First-principles data

Calculations on hexagonal GaPrMg [P-62m, No. 189] with PBEsol yield a lattice parameter a of 7.335 Å, a unit cell dimension c of 4.489 Å, a density ρ of 5.595 g/cm3, an average nearest-neighbor distance of 2.934 Å and a shortest interatomic contact of 2.838 Å. Experiment gives GaPrMg (P-62m) a = 7.479, c = 4.531 Å (diffraction). With r2SCAN, we obtain for TaNbMo2 [Cmm2] a lattice parameter a of 3.202 Å, a b lattice parameter of 4.629 Å, a unit cell dimension c of 9.027 Å, a density ρ of 11.56 g/cm3, an average nearest-neighbor distance of 2.714 Å and a shortest interatomic contact of 2.670 Å.